First-principles data

NpRu₂Si₂ (I4/mmm) by DFT (PBE) -> cell volume per atom 17 A^3/atom [expt.: volume 16.33 Å³/atom (diffraction)]
Rb3I2Cl3 (Cmcm) by DFT (PBE) -> cell volume per atom 53 A^3/atom
K₄ZrTe₄ (P4̄2₁c) by DFT (PBE) -> cell volume per atom 44 A^3/atom
KLa₂NbO₆ (P2₁/c) by DFT (r2SCAN) -> cell volume per atom 15 A^3/atom
NaAgS (F4̄3m) by r2SCAN+rVV10 -> cell volume per atom 20 A^3/atom
K₆O₂(O₂) (C2/m) by DFT (r2SCAN) -> cell volume per atom 21 A^3/atom
Rb₃YCl₆ (P2₁/c) by r2SCAN+rVV10 -> cell volume per atom 33 A^3/atom
TiMo4RuAs4 (P4/m) by DFT (r2SCAN) -> cell volume per atom 16 A^3/atom
LiCd2InTe4 (I-42m) by r2SCAN+rVV10 -> cell volume per atom 34 A^3/atom
YReOs₂B₂ (Cmmm) by BEEF-vdW -> cell volume per atom 14 A^3/atom
Sr3N2Te (P4/mmm) by DFT (r2SCAN) -> cell volume per atom 25 A^3/atom
CuMnO₃ (P1̄) by hybrid DFT (HSE06) -> cell volume per atom 10 A^3/atom